Calculated properties

Compound  Symmetry  measured  Theory  Bulk modulus B_0 [GPa]
trigonal N₂₄Y₅Zr₁₆  P3̄m1  -  r2SCAN meta-GGA  168
tetragonal GaMn₅Si  P4/nmm  -  r2SCAN meta-GGA  104
tetragonal Ca₃NaS₃Si  P4̄2m  -  r2SCAN meta-GGA  47
triclinic FGdO₁₅Zr₇  P1  -  r2SCAN meta-GGA  190
orthorhombic Cu₄Si₄Y₃  Immm  -  r2SCAN meta-GGA  114
SnGeO3  R-3  -  GGA-PBEsol  39
orthorhombic CoLu₆O₂₄V₅  F222  -  r2SCAN+U  148
trigonal BeCo₃Ge₃Ni₂  P3m1  -  r2SCAN meta-GGA  164
monoclinic Cd₃O₉PbSi₂  P2₁/c  -  r2SCAN meta-GGA  130
tetragonal KMnS₂  I4̄m2  -  r2SCAN meta-GGA  38
orthorhombic IrLaNi₄  Cmmm  -  r2SCAN meta-GGA  160
trigonal Bi₃CsHf₁₁  P3̄m1  -  r2SCAN+rVV10  49
beta′-europium molybdate  -  -  r2SCAN+U  41
rhombohedral BiLi₄Nb₃O₁₂  R3  -  r2SCAN meta-GGA  119
CdIn30TcSe40S8  P1  -  r2SCAN+rVV10  43
SnPO4  P21/c  -  r2SCAN meta-GGA  53
rhombohedral AuGaO₂  R3̄m  -  r2SCAN meta-GGA  179
monoclinic Hf₂Mg₃Sc₆Te₁₆  C2/m  -  r2SCAN+rVV10  40
tetragonal SbScSr  P4/nmm  -  r2SCAN+rVV10  48
tetragonal HNa₂NdO₄Si  I4/mcm  -  r2SCAN meta-GGA  87
orthorhombic CaO₄V₃  Pmma  -  r2SCAN+U  163
tetragonal Se₃Si₄Te₅  I4̄  -  r2SCAN meta-GGA  3
hexagonal C₄MoTaTi₂  P6₃/mmc  -  r2SCAN meta-GGA  306
GaHf6N3  P21/m  -  r2SCAN meta-GGA  172
hexagonal MnGe (manganese monogermanide)  P6₃/mmc  MnGe (cubic B20, P213): bulk modulus 106 GPa (powder, neutron diffraction under pressure)  r2SCAN meta-GGA  93
tetragonal BeHg₄Se₈Zn₃  P4̄  -  r2SCAN+rVV10  62
ScMoGe  P-62m  -  r2SCAN meta-GGA  142
monoclinic Bi₅Te₆  Cm  -  r2SCAN+rVV10  13
monoclinic Cd₂MnPd₃  P2/m  -  r2SCAN meta-GGA  131
orthorhombic Co₂C (dicobalt carbide)  Pnnm  -  r2SCAN meta-GGA  246
Mg2Fe3Ni9P7  P-6  -  r2SCAN meta-GGA  155
BaPbBiSbO6  P21  -  r2SCAN meta-GGA  99